Computed values

Au; PBE; elastic constant C44 27.22 GPa [expt.: C44 42 GPa (fcc)]
SnTiPb2O6 in P4mm; PBEsol; hole mass (harmonic mean over directions) 0.659 m_e
AlRhLi2 in F-43m; LAK; volume 13.5 Å³ per atom [expt.: volume 13.57 Å³/atom (diffraction)]
PbSnSbBi in R3m; r2SCAN; theoretical band gap 0.00 eV
ordered GeS0.25Se0.625Te0.125 in Pm, uniaxial [100] strain of +2%, laterally clamped; LDA; theoretical smallest direct gap 0.743 eV
AgNb in Pmma, cell parameters taken from NbRh; r2SCAN; theoretical band gap 0.00 eV
CrPCl, two-dimensional structure, uniaxial strain of +2% in the sheet plane, transverse to the shortest primitive vector; WC (remark: doubtful); ionization potential 6.16 eV
ordered HfSe0.5S0.5 in Imm2; PET-MAD-S 1.6 (machine-learned potential); bulk modulus 135 GPa